Calculated properties

1. trigonal InBAlN3 [P3m1, #156]: PET-MAD-S 1.6 (machine-learned potential) (remark: without LO-TO splitting) highest phonon wavenumber at q = 0 (without LO–TO splitting) 1210 cm⁻¹
2. orthorhombic HfZrN [Cmmm, #65], (100) biaxial strain, ε = -2.4%: r²SCAN+rVV10 (remark: doubtful: it includes the strain energy of another functional's geometry) strain energy 40.04 meV atom⁻¹
3. orthorhombic ZrW2NbC4 [Pmm2, #25], 5 GPa: revPBE theoretical band gap 0.00 eV
4. monoclinic Si3GeSn2 [Cm, #8]: LAK ΔE_f 0.16 eV/atom
5. Ba2ZrTiO6 [P4/mmm], at 8 GPa: PET-OMat-S+D3(BJ) (machine-learned potential) V/N 13.3 Å3/atom
6. cubic TiPd5 [F-43m, #216]: PET-OMat-S (machine-learned potential) G_VRH 55.23 GPa, modulus of elasticity (Hill average) 148.2 GPa, second-order elastic constant C11 218.2 GPa, second-order elastic constant C12 124.5 GPa, second-order elastic constant C44 61.67 GPa
7. trigonal ordered Cd0.5Hg0.5Te [P3m1, #156]: PBE (remark: without LO-TO splitting) highest phonon wavenumber at q = 0 (without LO–TO splitting) 131 cm⁻¹
8. monoclinic CaMnTe2 [C2/m, #12], -2.25% [010] uniaxial strain: PBE theoretical band gap 0.44 eV
9. trigonal Cd2HgS2Te [P3m1, #156]: r2SCAN bulk elastic modulus 51 GPa
10. rhombohedral ordered Al0.8In0.2N [R-3m, #166]: PBE theoretical band gap 2.88 eV [experiment: Al0.8In0.2N (alloy, P63mc): band gap 4.44 eV (film, in the basal plane, 300 K, spectroscopic ellipsometry)]
11. Pd2GeSi [P21/m]: PBEsol (remark: doubtful: it includes the strain energy of another functional's geometry) ΔE_f -0.55 eV/atom
12. rhombohedral YAlN2 [R-3m, #166]: MACE-MPA-0 (machine-learned potential) second-order elastic constant C44 102.0 GPa
13. trigonal Mg2AsCl [P3m1, #156], (0001) biaxial strain, ε = -2.4%: PBEsol unit-cell parameter a 3.935 Å, lattice parameter c 6.578 Å, calculated density 2.993 g/cm^3, average nearest-neighbour interatomic distance 2.518 Å, shortest As–neighbor distance in the first coordination shell 2.551 Å, d_max from As to its first coordination shell 2.638 Å
14. monoclinic ordered PtCoGe0.5Si1.5 [Pm, #6]: SevenNet-0 (machine-learned potential) (remark: without LO-TO splitting) highest phonon wavenumber at q = 0 (without LO–TO splitting) 330 cm⁻¹
15. rhombohedral ordered In0.5Al0.5Sb [R3m, #160], +2.25% [1-100]/[0001] shear strain: r2SCAN (remark: without LO-TO splitting) highest phonon wavenumber at q = 0 (without LO–TO splitting) 311 cm⁻¹
16. tetragonal In2AlAs3 [I-4m2, #119]: LDA V/N 25.7 Å3/atom
17. 2H-WTe2 [P63/mmc], -1.5% biaxial strain in the (0001) plane: rev-vdW-DF2 unit-cell parameter a 3.482 Å, lattice parameter c 14.22 Å, calculated density 9.762 g/cm^3, average nearest-neighbour interatomic distance 2.728 Å, shortest Te–neighbor distance in the first coordination shell 2.728 Å, d_max from Te to its first coordination shell 2.728 Å [experiment: unstrained WTe2 (orthorhombic, Pmn21): density 9.51 g/cm³]
18. AsMnO3 [I4mm]: rev-vdW-DF2 net magnetization 0.19 μB/atom
19. orthorhombic ordered Hf0.5Zr0.5WMo [Imm2, #44], (001) biaxial strain, ε = +1.5%: PBE+SOC electronic DOS in a window of about ±0.2 eV centered on the Fermi energy 0.506 states/eV per atom
20. tetragonal Hf2CN [P4/mmm, #123], (001) biaxial strain, ε = -2.4%: PBE electronic DOS in a window of about ±0.2 eV centered on the Fermi energy 0.219 states/eV per atom, average Fermi velocity 9.032 10⁵ m/s, strain energy 30.01 meV atom⁻¹, average in-plane normal stress (+ tensile, − compressive) -17.32 GPa
21. trigonal In2NP [P3m1, #156]: LDA ΔE_f -0.02 eV/atom
22. orthorhombic MoAg [Cmmm, #65], +2% [001] uniaxial strain: PBE unit-cell parameter a 3.289 Å, b 4.175 Å, lattice parameter c 4.838 Å, calculated density 10.19 g/cm^3, average nearest-neighbour interatomic distance 2.658 Å, shortest Mo–neighbor distance in the first coordination shell 2.658 Å
23. tetragonal TaSbO5 [I4mm, #107], 20 GPa: PBEsol V/N 15.6 Å3/atom
24. trigonal ordered Mg0.5Zn0.5Te [P3m1, #156]: PBE softest optical mode frequency at q = 0 (negative if unstable) 34.86 cm⁻¹